{"formula": "Zr2HgGa", "sg": "P4/mmm", "xc": "PET-OMat-S (machine-learned potential)", "volume [Å³ per atom]": 20.1}
{"formula": "UAgP₂", "sg": "I4/mmm", "xc": "GGA-PBEsol", "elastic constant C13 [GPa]": 86.59, "elastic constant C33 [GPa]": 138.0, "elastic constant C44 [GPa]": 55.92, "largest spin moment on one atom [μB]": 1.293, "Poisson's ratio (Hill average)": 0.287, "longitudinal speed of sound in a polycrystal [km/s]": 4.453}
{"formula": "Rh2O3(II)-type iron sesquioxide", "sg": "Pbcn", "case": "biaxially strained by -0.75% in the (100) plane", "xc": "PBEsol+DMFT", "largest lasting moment of a d shell in the paramagnet [μB]": 4.716, "largest instantaneous moment of a d shell [μB]": 4.742}
{"formula": "RuNiAu₅Al", "sg": "Pmm2", "xc": "r²SCAN", "remark": "doubtful: two programs disagree under PBEsol", "refractive index at 193 nm": 1.497}
{"formula": "Ag₂SnCl₆", "sg": "R3̄", "xc": "HSE06+D3(BJ)", "volume [Å³ per atom]": 23.6}
{"formula": "YTaN₂O", "sg": "Pmc2₁", "xc": "SOGGA", "hole mass (harmonic mean over directions) [m_e]": 0.881}
{"formula": "strontium aluminum niobate", "sg": "Fm3̄m", "case": "+1.2% uniaxial strain parallel to [111]", "xc": "HSE", "lattice constant a [Å]": 7.788, "density [g/cm³]": 5.500, "mean distance to the nearest neighbour [Å]": 2.089, "shortest distance from Sr to its first shell of neighbours [Å]": 2.740, "longest distance from Sr to its first shell of neighbours [Å]": 2.774, "mean transverse strain [%]": -0.255, "measured": "unstrained Sr2AlNbO6 (Fm-3m): a = 7.786 Å (experimental cell edge)"}
{"formula": "MoCo3Si4", "sg": "R3", "case": "+3% biaxial strain in the (10-10) plane, other dimensions held", "xc": "GAM", "density of states within about 0.2 eV of the Fermi level [states/eV per atom]": 0.838}